Simulation summary

In the lab, NaVSi2O6 (C2/c) shows a bulk modulus of 114.7 GPa (single crystal, single-crystal XRD in diamond-anvil cell to 11 GPa).
Task: estimate the r2SCAN+rVV10 result for monoclinic NaVSi2O6 in C2/c.
Answer: K0 126 GPa

Q: What does PBEsol+U+V (U and V by linear response) give for NiCo2O2(BO3) in P2/m (element: Co)?
A: The largest atomic magnetic moment from PBEsol+U+V is 2.59 μB.

Q: What does HSE06 give for trigonal Ca2H3Br in P-3m1?
A: The theoretical band gap is 2.6 eV.

Task: estimate the r2SCAN result for hexagonal ScCuGe in P-62m.
Answer: K0 114 GPa

Task: estimate the r2SCAN result for GdCo4ZnSi3 in P4/mmm.
Answer: modulus of rigidity 116 GPa and Young's modulus 285 GPa

Task: estimate the PBE result for orthorhombic lithium hexaboride in Cmmm.
Answer: modulus of rigidity 156 GPa and Young's modulus 364 GPa

Task: estimate the r2SCAN result for monoclinic EuZnH4 in P21/m.
Answer: ρ_calc 5.48 g/cm³, decomposition energy (negative if stable) 40 meV per atom and cohesive energy (E_coh) 2.53 eV/atom

In the lab, LaSCl (Pbcm) shows a volume of 28.01 Å³/atom (diffraction).
Task: estimate the PBE result for orthorhombic lanthanum sulfide chloride in Pnma.
Answer: V/N 24 Å³/atom